Calculated properties

Tb₂PdNi₂ (space group P4/mbm) by GGA-PBE → a-axis length 7.119 Å, c 3.679 Å
Lu₃Mn₆Sb₂ (space group Im3̄m) by GGA-PBE → a-axis length 9.319 Å
W3MoO12 (space group Pmm2), +1.6% uniaxial strain along [010] by GGA-PBE → a-axis length 5.306 Å, unit-cell parameter b 10.87 Å, c 4.002 Å, crystal density 6.038 g/cm³, average nearest-neighbor distance ⟨dNN⟩ 1.836 Å, minimum distance from O to its nearest neighbors 1.719 Å
InCoO3 (space group P63/mmc) by GGA-PBE → a-axis length 3.324 Å, c 11.97 Å, crystal density 6.430 g/cm³, average nearest-neighbor distance ⟨dNN⟩ 1.976 Å
Ta₅Ge₃ (space group I4/mcm), biaxial ε∥ = -1%, (001) plane by r²SCAN → a-axis length 6.564 Å, c 12.13 Å, crystal density 14.27 g/cm³, average nearest-neighbor distance ⟨dNN⟩ 2.618 Å, minimum distance from Ta to its nearest neighbors 2.552 Å, maximum first-shell bond length around tantalum 3.142 Å; vs measured: unstrained Ta5Ge3 (α, tetragonal, I4/mcm): a = 6.6, c = 12.01 Å
hexagonal GeSb4Te7 (space group P-3m1), -2.4% biaxial strain in the (0001) plane by rVV10 → a-axis length 4.273 Å, c 24.56 Å, crystal density 6.212 g/cm³, average nearest-neighbor distance ⟨dNN⟩ 3.045 Å, minimum distance from Ge to its nearest neighbors 3.024 Å, maximum first-shell bond length around germanium 3.024 Å; vs measured: unstrained GeSb4Te7 (hexagonal, P-3m1): a = 4.21, c = 23.65 Å; unstrained GeSb4Te7 (trigonal, P-3m1): density 6.503 g/cm³ (calculated from lattice parameters)
KInHf₂O₆ (space group P4/mmm), at a pressure of 5 GPa by r²SCAN → a-axis length 4.025 Å, c 8.032 Å, crystal density 7.744 g/cm³, average nearest-neighbor distance ⟨dNN⟩ 2.159 Å, minimum distance from In to its nearest neighbors 2.625 Å, maximum first-shell bond length around indium 2.846 Å
Na₂Co₂C₃O₉ (space group Amm2) by PBE+U → a-axis length 5.011 Å, unit-cell parameter b 10.41 Å, c 8.287 Å
SiGe₃ (space group P4̄m2) by GGA-PBEsol → a-axis length 3.977 Å, c 5.609 Å, crystal density 4.604 g/cm³, average nearest-neighbor distance ⟨dNN⟩ 2.424 Å, minimum distance from Ge to its nearest neighbors 2.415 Å, maximum first-shell bond length around germanium 2.452 Å
BiSb₅Te₉ (space group Cm), biaxial ε∥ = -2.4%, (001) plane by PBE+D3(BJ) → a-axis length 21.77 Å, unit-cell parameter b 4.187 Å, c 11.32 Å, crystal density 6.994 g/cm³, average nearest-neighbor distance ⟨dNN⟩ 3.014 Å, minimum distance from Te to its nearest neighbors 2.969 Å
TaNb₄N₅ (space group P6̄m2), under uniaxial strain of +1% in the [112̄0] direction by r²SCAN → a-axis length 2.950 Å, c 14.38 Å, crystal density 9.475 g/cm³, average nearest-neighbor distance ⟨dNN⟩ 2.224 Å, minimum distance from Ta to its nearest neighbors 2.220 Å, maximum first-shell bond length around tantalum 2.232 Å
Sn₂Ge₃ (space group Cm), biaxial ε∥ = +2.25%, (001) plane by r²SCAN → a-axis length 14.45 Å, unit-cell parameter b 4.368 Å, c 10.44 Å, crystal density 5.334 g/cm³, average nearest-neighbor distance ⟨dNN⟩ 2.557 Å, minimum distance from Ge to its nearest neighbors 2.479 Å
ScZn3CrO6 (space group R3m) by PBE+U → a-axis length 3.311 Å, c 41.95 Å
RbFe2F7 (space group Cmmm) by PBE+U → a-axis length 6.347 Å, unit-cell parameter b 10.86 Å, c 3.958 Å
In₂Ga₃AlN₆ (space group Cm), biaxial ε∥ = +1.5%, (001) plane by GGA-PBEsol → a-axis length 12.25 Å, unit-cell parameter b 3.323 Å, c 7.773 Å, crystal density 5.986 g/cm³, average nearest-neighbor distance ⟨dNN⟩ 1.968 Å, minimum distance from Ga to its nearest neighbors 1.931 Å
cubic perovskite BiAlO₃, at a pressure of 8 GPa by GGA-PBEsol → a-axis length 3.709 Å, crystal density 9.242 g/cm³, average nearest-neighbor distance ⟨dNN⟩ 2.008 Å, minimum distance from Bi to its nearest neighbors 2.623 Å, maximum first-shell bond length around bismuth 2.623 Å, ΔV/V -3.547 %; vs measured: BiAlO3 (perovskite, R3c) at ambient pressure: density 8.201 g/cm³ (from unit-cell volume)
Ba3LaBi2 (space group Immm) by GGA-PBEsol → a-axis length 4.961 Å, unit-cell parameter b 5.244 Å, c 18.62 Å, crystal density 6.643 g/cm³, average nearest-neighbor distance ⟨dNN⟩ 3.516 Å
MnP-type NiSi, biaxial ε∥ = +2.4%, (001) plane by GGA-PBE → a-axis length 5.314 Å, unit-cell parameter b 3.431 Å, c 5.485 Å, crystal density 5.764 g/cm³, average nearest-neighbor distance ⟨dNN⟩ 2.306 Å, minimum distance from Ni to its nearest neighbors 2.306 Å; vs measured: NiSi (Pnma): a = 5.18, b = 3.34, c = 5.62 Å (diffraction, on the paper's own axes); unstrained NiSi (B31 (MnP type), Pnma): density 5.86 g/cm³
Sr₄Mn₉O₁₇ (space group C2) by PBE+U → a-axis length 10.90 Å, unit-cell parameter b 6.263 Å, c 11.76 Å, cell angle beta (conventional cell) 98.70 deg
RuCo₃Si₈ (space group R3̄m), at a pressure of 7.5 GPa by GGA-PBE → a-axis length 3.737 Å, c 38.34 Å, crystal density 5.399 g/cm³, average nearest-neighbor distance ⟨dNN⟩ 2.283 Å
Mn₂CoNi (space group P2/m), biaxial ε∥ = +2.4%, (001) plane by GGA-PBEsol → a-axis length 4.286 Å, unit-cell parameter b 2.481 Å, c 4.217 Å, crystal density 8.959 g/cm³, average nearest-neighbor distance ⟨dNN⟩ 2.443 Å, minimum distance from Co to its nearest neighbors 2.443 Å
KLaAu₄O₈ (space group I4̄), biaxial ε∥ = -1%, (001) plane by GGA-PBEsol → a-axis length 6.148 Å, c 10.24 Å, crystal density 9.384 g/cm³, average nearest-neighbor distance ⟨dNN⟩ 2.084 Å, minimum distance from O to its nearest neighbors 1.999 Å, maximum first-shell bond length around oxygen 2.010 Å
calcite-type MgCO₃, under uniaxial strain of +1.2% in the [112̄0] direction by GGA-PBE → a-axis length 4.689 Å, c 15.13 Å, crystal density 2.895 g/cm³, average nearest-neighbor distance ⟨dNN⟩ 1.463 Å, minimum distance from Mg to its nearest neighbors 2.122 Å, maximum first-shell bond length around magnesium 2.144 Å; vs measured: unstrained MgCO3 (R-3c): a = 4.633, c = 15.018 Å (powder XRD), density 3.01 g/cm³
NaLiTe2 (space group P63/mmc), +0.75% biaxial strain in the (0001) plane by GGA-PBEsol → a-axis length 4.811 Å, c 11.08 Å, crystal density 4.262 g/cm³, average nearest-neighbor distance ⟨dNN⟩ 2.995 Å, minimum distance from Li to its nearest neighbors 3.079 Å, maximum first-shell bond length around lithium 3.079 Å